Calculated properties

## trigonal MgCu<sub>5</sub>S<sub>5</sub>Se (P3m1), +0.75% equibiaxial strain in (0001)
r2SCAN results
strain component in the direction normal to (0001): -0.740 %

## hexagonal iron(II) sulfide (P-6m2), under an applied pressure of 6 GPa
LDA results
remark: not the ground state
orbital contribution to the magnetic moment of the most magnetic element: 0.061 Bohr magnetons

## orthorhombic CdMgSe<sub>2</sub> (Pmmn), at the lattice parameters of PbMgSe<sub>2</sub>
HSE06 results
remark: doubtful
E<sub>onset</sub> (α = 10 μm⁻¹): 2.351 eV
589 nm extinction coefficient: 0.369

## BaOsPtO6 (P-31c)
HSE06 results
largest atomic spin magnetic moment: 1.402 Bohr magnetons

## monoclinic In<sub>4</sub>GaAlN<sub>3</sub>As<sub>3</sub> (Cm)
HSE06 results
computed band-gap energy: 0.00 eV

## cubic LiScNiSi (F-43m)
HSE06 results
B<sub>0</sub>: 118 GPa

## hexagonal Ag<sub>3</sub>Sn (P6<sub>3</sub>/mmc)
r2SCAN results
DOS within ~0.2 eV of E<sub>F</sub>: 0.264 states/eV per atom

## monoclinic InNF (C2/m)
LDA results
mean atomic volume: 18.1 A^3/atom

## C2H6Hg2O6S2 (C2/c), at 3 GPa
LDA results
remark: doubtful
orientationally averaged effective hole mass (harmonic average): 1.145 mₑ

## tetragonal Fe<sub>5</sub>RhPt<sub>2</sub> (I4/mmm), -1% equibiaxial strain in (001)
PBEsol+DMFT results
maximum dynamically screened moment of a d shell in the paramagnetic state: 2.108 Bohr magnetons
largest instantaneous d-shell moment m<sub>inst</sub>: 2.541 Bohr magnetons

## monoclinic Ga<sub>4</sub>Ge<sub>4</sub>Te<sub>3</sub>S (Pm)
r2SCAN+D3(BJ) results
electron effective mass m*: 0.16 mₑ

## trigonal CsGeO<sub>6</sub>Cl (P312), uniaxial strain ε = +1.6% along [11-20]
mBEEF results
computed band-gap energy: 2.79 eV

## tetragonal Co<sub>6</sub>ZnGe (P4/mmm), spin polarisation off
PBEsol results
lattice parameter a: 4.109 angstrom
c lattice constant: 5.080 angstrom
density: 9.517 g/cm^3
average nearest-neighbor distance: 2.414 angstrom

## monoclinic Ba<sub>4</sub>CoAu (C2/m)
LDA results
mean atomic volume: 37.6 A^3/atom

## corundum-type indium sulfide, uniaxial strain ε = -0.75% along [0001]
LDA results
computed band-gap energy: 0.28 eV
lab value: unstrained In2S3 (beta, tetragonal, I41/amd): band gap = 2.0 eV (single crystal, optical absorption)

## rhombohedral RbScSSe (R3m)
PBEsol results
computed band-gap energy: 1.33 eV

## HgMg4O5 (I4/mmm)
r2SCAN results
mean atomic volume: 10.8 A^3/atom

## tetragonal CBrN (I4mm)
r2SCAN+D3(BJ) results
density: 2.247 g/cm^3
average nearest-neighbor distance: 1.365 angstrom
c lattice constant: 5.721 angstrom
average distance from the Br site to its first coordination shell: 1.780 angstrom
lab value: CBrN (Pmmn): density = 2.015 g/cm³ (293 K)

## ScPtCuIn (F-43m)
HSE06 results
mean atomic volume: 17.1 A^3/atom

## Co7Ge (Pmm2)
r2SCAN results
mean atomic volume: 11.0 A^3/atom

## tetragonal Ba<sub>2</sub>RuMgN (P4/mmm)
HSE06 results
C<sub>33</sub>: 261.6 GPa
C<sub>44</sub>: 23.67 GPa
polycrystalline Poisson's ratio ν (Hill average): 0.274
polycrystalline longitudinal elastic wave velocity v<sub>l</sub>: 4.167 km/s
S-wave velocity of the polycrystalline material: 2.326 km/s
elastic-constant Debye temperature T<sub>D</sub>: 259.7 K

## hexagonal aluminum monosulfide (P6<sub>3</sub>/mmc)
DSH results
computed band-gap energy: 2.52 eV

## tetragonal SrRh<sub>4</sub>P<sub>3</sub> (P4/mmm), [110]–[001] shear strain: +3.6%
r2SCAN results
DOS within ~0.2 eV of E<sub>F</sub>: 0.331 states/eV per atom
E<sub>strained</sub> − E<sub>unstrained</sub>: 2.777 meV per atom
tangential stress: 1.537 GPa

## tetragonal Fe<sub>7</sub>Pd (I4/mmm), at the lattice parameters of Fe<sub>7</sub>Ni
HSE12s results
net magnetic moment μ: 2.62 μB/atom